Calculations on SnGe$_{5}$ [Cm] (P = 1 GPa) with PET-MAD-S 1.6 (machine-learned potential) yield a cell volume per atom of 25 Å3/atom.

With PBEsol, we obtain for FePtPdNi [P2/m] a cell volume per atom of 13 Å3/atom.

Calculations on AuH [P6$_{3}$mc] with PBEsol yield a cell volume per atom of 11 Å3/atom.

With r²SCAN, we obtain for Bi$_{6}$TeO$_{12}$ [R$\bar{3}$] a cell volume per atom of 16 Å3/atom.

Calculations on InSnO3 [P-31m] (-2.4% biaxial strain in the (0001) plane) with r²SCAN+rVV10 yield a cell volume per atom of 17 Å3/atom.

With AM05, we obtain for AuIn$_{2}$ [Fm$\bar{3}$m] a cell volume per atom of 23 Å3/atom. Experiment gives it a volume of 22.91 Å³/atom (diffraction).

With SevenNet-l3i5+D3(BJ) (machine-learned potential), we obtain for Ga$_{4}$Al$_{3}$PAs$_{6}$ [R3m] a cell volume per atom of 22 Å3/atom.

With LAK, we obtain for Sc6AsN5 [P31m] a cell volume per atom of 16 Å3/atom.

With PET-OMat-S (machine-learned potential), we obtain for V$_{11}$Ni [Immm] a cell volume per atom of 13 Å3/atom.

With CHGNet 0.3.0+D3(BJ) (machine-learned potential), we obtain for SrTiN2O8 [C2/c] (-3.6% biaxial strain in the (100) plane) a cell volume per atom of 11 Å3/atom.

With HSE06, we obtain for YInHf$_{2}$O$_{7}$ [Imma] a cell volume per atom of 13 Å3/atom.

Calculations on Zn$_{5}$HgSe$_{3}$Te$_{3}$ [P3m1] (P = 1.5 GPa) with MACE-MPA-0 (machine-learned potential) yield a cell volume per atom of 27 Å3/atom.

Calculations on Rb$_{2}$Sc$_{2}$Bi$_{2}$S [I4/mmm] with PET-OMat-S (machine-learned potential) yield a cell volume per atom of 34 Å3/atom.

With HSE06+D3, we obtain for OsCl$_{4}$ (osmium(IV) chloride) [Cmmm] (biaxial ε$_{∥}$ = -1%, (001) plane) a cell volume per atom of 25 Å3/atom.

With PBEsol, we obtain for ZnV2O6 [C2] (-2% uniaxial strain along [100]) a cell volume per atom of 13 Å3/atom. When unstrained ZnV2O6 (C2) is measured, the volume is 11.07 Å³/atom (diffraction).

With r²SCAN, we obtain for Zr$_{3}$NbAl$_{2}$N$_{2}$ [P3m1] a cell volume per atom of 16 Å3/atom.

Calculations on K$_{2}$TlInSb$_{2}$ [Cm] with PET-MAD-S 1.6 (machine-learned potential) yield a cell volume per atom of 37 Å3/atom.

With r²SCAN, we obtain for Mg$_{6}$Pd$_{2}$AlGa [Pmm2] a cell volume per atom of 19 Å3/atom.

Calculations on Mn$_{2}$Ir$_{3}$Ge [P6$_{3}$/mmc] with HSE06 (remark: not the ground state) yield a cell volume per atom of 16 Å3/atom.

With PBEsol, we obtain for Y$_{3}$Te$_{2}$Se$_{2}$ [C2/m] a cell volume per atom of 28 Å3/atom.

Calculations on Mg$_{5}$HgSSe$_{5}$ [R3] with r²SCAN yield a cell volume per atom of 26 Å3/atom.

With PBEsol, we obtain for Ag$_{2}$PbSiO$_{4}$ [I$\bar{4}$] (P = 16 GPa) a cell volume per atom of 12 Å3/atom.

With PBEsol, we obtain for Pd$_{10}$Au$_{2}$In$_{3}$Bi [Pmmm] a cell volume per atom of 16 Å3/atom.

With PBEsol, we obtain for Ba$_{2}$La$_{2}$O$_{5}$ [P2$_{1}$/c] (biaxial ε$_{∥}$ = -0.75%, (001) plane) a cell volume per atom of 17 Å3/atom.